Simulation summary

- fcc cobalt metal: RPBE net magnetic moment 1.66 μB per atom [experimental value: saturation moment per atom = 1.7 μB (fcc, bulk phase value)]
- hexagonal YAlO3 (P63/mmc): PBE+D3(BJ) calculated band gap 3.72 eV
- hexagonal InGaBiBr (P6_3mc), fixed InGaBiCl cell: PBE+D3(BJ) mean distance to the nearest neighbour 2.733 Å, mean distance from the Br site to its 3 nearest neighbours 2.753 Å
- tetragonal MoCoAl2 (P4/mmm): DFT-PBEsol density 6.593 g/cm³, mean distance to the nearest neighbour 2.512 Å, lattice constant a 2.747 Å, lattice constant c 6.972 Å, mean distance from the Mo site to its 8 nearest neighbours 2.775 Å
- LaRh2As2 (P4/nmm), +0.75% biaxial strain in the (001) plane: vdW-DF density of states within about 0.2 eV of the Fermi level 0.837 states/eV per atom, energy relative to the unstrained cell 0.871 meV/atom, mean in-plane stress, positive in tension 0.749 GPa
- trigonal ordered Cd0.5Zn0.5Te (P3m1): PBE+D3(BJ) volume 31.4 Å³ per atom
- 4H-stannic selenide, -4.5% equibiaxial strain in (0001), other strain components zero: PBEsol+D3 calculated band gap 0.00 eV [experimental value: unstrained SnSe2 (P-3m1): optical gap = 1.21 eV (300 K, piezoreflectance)]
- 27R-carborundum (R3m), +1.6% [11-20] uniaxial strain: PET-MAD-S 1.6 (machine-learned potential) energy relative to the unstrained cell 3.429 meV/atom, uniaxial stress, positive in tension 6.591 GPa
- hexagonal TaSSe (P-6m2), pressure: 1 GPa: DFT-r2SCAN density of states within about 0.2 eV of the Fermi level 0.750 states/eV per atom
- Ba3Zr2SnO9 (P4/mmm), at 4 GPa: DFT-r2SCAN volume 14.3 Å³ per atom
- wurtzite-stannite copper zinc tin sulphide: MACE-MPA-0 (machine-learned potential) volume 20.4 Å³ per atom [experimental value: Cu2ZnSnS4 (I-4): volume = 20.02 Å³/atom (293 K, diffraction)]
- Hf2Zr2S3Se5 (P3m1), +2% biaxial strain in the (0001) plane: PW91 mean electron effective mass 0.51 electron masses